* monoclinic Mo1 O8 Ta1 V1 [Cm, monoclinic], under biaxial strain of -1.5% in the (100) plane: PBEsol volume 13.0 Å³/atom
* orthorhombic As3 B4 N1 [Pmm2, orthorhombic]: GFN1-xTB (tight binding) volume 11.2 Å³/atom
* trigonal C1 Hf6 N5 [P3̄m1, trigonal]: PET-OMat-S (machine-learned potential) volume 11.8 Å³/atom
* monoclinic Au1 Br4 In1 [C2/m, monoclinic]: PET-OMat-S+D3(BJ) (machine-learned potential) volume 29.5 Å³/atom
* tetragonal iron diantimonide [I4/mcm, tetragonal]: PET-OMat-S (machine-learned potential) (remark: not the ground state) volume 20.0 Å³/atom; vs experiment: FeSb2 (Pnnm): volume 20.32 Å³/atom (diffraction)
* trigonal Al2 Ga1 [P3̄m1, trigonal]: MACE-MPA-0 (machine-learned potential) volume 17.1 Å³/atom
* Cd6S5Se [P3m1]: r2SCAN volume 26.0 Å³/atom
* monoclinic Fe4 Ni3 Pt1 [C2/m, monoclinic]: PBEsol volume 11.5 Å³/atom
* trigonal Co1 Mn1 Ni1 [P3m1, trigonal], under biaxial strain of +3% in the (0001) plane: MACE-MPA-0 (machine-learned potential) volume 11.5 Å³/atom
* orthorhombic Pb2 Ti1 Zr1 [Pmma, orthorhombic], under uniaxial strain of +2% in the [100] direction: PET-OMat-S (machine-learned potential) volume 23.1 Å³/atom
* Sr2NiMoO6 [Fm-3m], -2% biaxial strain in the (001) plane: PET-OMat-S (machine-learned potential) volume 12.3 Å³/atom; vs experiment: unstrained Sr2NiMoO6 (I4/m): volume 12.16 Å³/atom (diffraction)
* monoclinic Ir1 Na4 O6 Ru1 [C2, monoclinic]: MACE-MPA-0 (machine-learned potential) volume 11.8 Å³/atom